Crystal	Space group	System	Functional	Remark	Result	experiment
potassium tetrafluorochlorate	I4/mcm, No. 140	-	diffusion Monte Carlo on cohesion (with LDA's fixed nodes, against r2SCAN)	-	change in cohesive energy on going from DFT to diffusion QMC -0.21 eV per atom	-
V3FeS4Cl4	Cc, No. 9	-	r2SCAN+D4	-	cell volume per atom 20 Å³/atom	-
Mn2GaAl(AsO4)4	C2	-	r2SCANh	-	mass density 3.61 g/cc	-
MoNbO4	Cmmm, No. 65	-	r2SCAN+U, by a search for non-collinear orders	-	net magnetisation with non-collinear spins allowed 0.00 μB per formula unit	-
FeP3N6	Ibam, No. 72	-	r2SCAN+rVV10	-	mass density 3.62 g/cc; cohesive energy per atom 4.89 eV per atom	-
GaMgAt5	I-4, No. 82	-	r2SCAN+rVV10	-	heat of formation -0.6 eV per atom	-
Fe4CoF15	P21/m, No. 11	-	r2SCAN+U	-	mass density 3.38 g/cc	-
Fe4HfP2	P42/mnm, No. 136	-	r²SCAN	-	cell volume per atom 13 Å³/atom	-
In2NiO5	P-1, No. 2	-	r2SCAN+U	the magnetic order is undecided	largest local moment 0.78 Bohr magnetons; spontaneous magnetization 0.00 T; absolute spin polarisation at the Fermi level 97 %; energetic preference for ferromagnetism over the lowest-lying alternative ordering 1 meV per magnetic atom	-
Ir9Rh3Fe4	P-42m, No. 111	(100) face	r²SCAN	-	specific surface energy 2.7 J/m²	-
Al9Mn2	C2/m, No. 12	double counting: fixed, bands: r2scan, kelvin: 300	r2SCAN+DMFT at 300 K with a fixed double counting, paramagnetic	-	energy gap from paramagnetic DMFT 0.0 eV; DMFT mass enhancement 1.32; electronic specific heat coefficient γ per formula unit from dynamical mean-field theory 14.5 mJ/(mol K²); largest long-lived local moment of the paramagnet along a single axis from dynamical mean-field theory 0.17 Bohr magnetons; maximum root-mean-square z component of the instantaneous local moment in DMFT 1.91 Bohr magnetons	-
Nb2RuO7	C2/m, No. 12	-	r2SCAN+rVV10	-	heat of formation -2.3 eV per atom	-
Co2GaB	Pmm2	-	r²SCAN	-	magnetic moment per atom 0.0 μB/atom	-
InCoF7	C2/c, No. 15	-	r2SCAN+U+rVV10	-	theoretical lowest direct bandgap 1.72 eV	-
VInO3	P2/c, No. 13	-	r2SCAN+U	-	theoretical lowest direct bandgap 1.19 eV	-
magnesium scandium sulfide	C2/m, No. 12	-	r²SCAN	-	cell volume per atom 19 Å³/atom	MgSc2S4 (Fd-3m): volume 21.43 Å³/atom (diffraction)